{"compound": "YB6", "space_group": "Pm-3m", "method": "r²SCAN+D3(BJ)-ATM+SOC", "density of states within about 0.4 eV of the Fermi level [states/eV per atom]": 0.118}
{"compound": "Sc4Au3Sn", "space_group": "R-3m", "system": "zinc at the tin position (Zn_{Sn}), site fraction 1/4", "method": "HSEsol", "density of states within about 0.4 eV of the Fermi level [states/eV per atom]": 0.483}
{"compound": "L12 FePd3", "space_group": "Pm-3m", "measured": "ordered moment = 2.73 μB (ordered AuCu3 type, for Fe)", "method": "DFT-PBEsol", "density of states within about 0.4 eV of the Fermi level [states/eV per atom]": 1.051, "spin polarisation near the Fermi level [%]": -51.48, "largest spin moment on one atom [μB]": 3.251, "magnetocrystalline anisotropy (positive for an easy axis) [meV/atom]": 0.000, "magnetocrystalline anisotropy per volume (positive for an easy axis) [MJ/m³]": 0.000, "orbital moment of the most magnetic element [μB]": 0.074}
{"compound": "Y3NiGa3Si2", "space_group": "P31m", "system": "neutral yttrium vacancy defect (Vac_{Y}), supercell size: 27 atoms", "method": "DFT (LDA)", "density of states within about 0.4 eV of the Fermi level [states/eV per atom]": 0.413}
{"compound": "TaMoS3Se", "space_group": "P3m1", "system": "Bi substituting for Se (next to 3 Ta), 1 in 6", "method": "BEEF-vdW", "density of states within about 0.4 eV of the Fermi level [states/eV per atom]": 0.348}
{"compound": "Sc4FeTe", "space_group": "C2/c", "method": "r²SCAN+rVV10", "density of states within about 0.4 eV of the Fermi level [states/eV per atom]": 0.769}
{"compound": "Mn2Fe9Co5", "space_group": "P4/mmm", "method": "DFT (r2SCAN)", "density of states within about 0.4 eV of the Fermi level [states/eV per atom]": 0.539, "spin polarisation near the Fermi level [%]": -8.73, "largest spin moment on one atom [μB]": 2.761}
{"compound": "SrPt2CuGa", "space_group": "I-4m2", "method": "DFT (r2SCAN)", "density of states within about 0.4 eV of the Fermi level [states/eV per atom]": 0.398}
{"compound": "Ca2AuCuP2", "space_group": "P-6m2", "method": "OFR2", "remark": "doubtful: the average over energy may be far from the value at the Fermi level itself, and can even change the other way", "density of states within about 0.4 eV of the Fermi level [states/eV per atom]": 0.238}
{"compound": "TiMo6Co", "space_group": "C2/m", "method": "DFT (r2SCAN)", "density of states within about 0.4 eV of the Fermi level [states/eV per atom]": 0.732, "spin polarisation near the Fermi level [%]": 8.91, "largest spin moment on one atom [μB]": 1.892}
{"compound": "Co4ZnGa3", "space_group": "P4/mmm", "system": "neutral cobalt vacancy defect (Vac_{Co}) (next to 4 Ga and 4 Zn), supercell size: 32 atoms", "method": "DFT (r2SCAN)", "density of states within about 0.4 eV of the Fermi level [states/eV per atom]": 0.449}
{"compound": "Fe2CoGe", "space_group": "F-43m", "system": "Ni substituting for Co, 1 in 8", "method": "DFT-PBEsol", "density of states within about 0.4 eV of the Fermi level [states/eV per atom]": 0.645, "spin polarisation near the Fermi level [%]": -9.51, "net spin moment of the cell [μB]": 40.59, "largest spin moment on one atom [μB]": 2.666}
{"compound": "La5Tl3", "space_group": "C2/c", "system": "neutral Tl interstitial, 32-atom cell", "method": "DFT (LDA)", "density of states within about 0.4 eV of the Fermi level [states/eV per atom]": 1.005}
{"compound": "Ba2Zn", "space_group": "I4/mmm", "system": "silver at the zinc position (Ag_{Zn}), site fraction 1/9", "method": "HISS", "density of states within about 0.4 eV of the Fermi level [states/eV per atom]": 0.856}
{"compound": "Ti2NbRu6Al3", "space_group": "C2/m", "system": "neutral aluminum-on-titanium antisite (Al_{Ti}), supercell size: 24 atoms", "method": "hybrid DFT (HSE06)", "density of states within about 0.4 eV of the Fermi level [states/eV per atom]": 0.414}
{"compound": "Pt4Pd4Bi", "space_group": "I4/mmm", "system": "neutral bismuth-on-palladium antisite (Bi_{Pd}), supercell size: 27 atoms", "method": "r²SCAN+SOC", "density of states within about 0.4 eV of the Fermi level [states/eV per atom]": 0.754}